{"compound": "PtWZr6", "space_group": "I4/mmm", "system": "at 4.5 GPa", "method": "AM05", "volume [Å³ per atom]": 19.3}
{"compound": "HfPt", "space_group": "P21/m", "method": "vdW-DF2", "volume [Å³ per atom]": 20.3, "lab value": "HfPt (Pm-3m): volume = 16.85 Å³/atom (diffraction)"}
{"compound": "Mg2LaSi2", "space_group": "I4/mmm", "method": "r²SCAN", "volume [Å³ per atom]": 21.6}
{"compound": "HfSnO4", "space_group": "Cmmm", "method": "r²SCAN", "volume [Å³ per atom]": 12.3}
{"compound": "Ga2Se5", "space_group": "I4/m", "method": "HSE06", "volume [Å³ per atom]": 25.5}
{"compound": "rhombohedral germanium(II) telluride", "method": "LDA", "volume [Å³ per atom]": 25.2, "lab value": "GeTe (Fm-3m): volume = 26.81 Å³/atom (diffraction)"}
{"compound": "B20 RuGe", "space_group": "P213", "system": "+0.75% biaxial strain in the (111) plane", "method": "GGA-PBEsol", "volume [Å³ per atom]": 14.2}
{"compound": "AgCuAl2O4", "space_group": "P-6m2", "system": "-3.6% biaxial strain in the (0001) plane", "method": "GGA-PBEsol", "volume [Å³ per atom]": 9.8}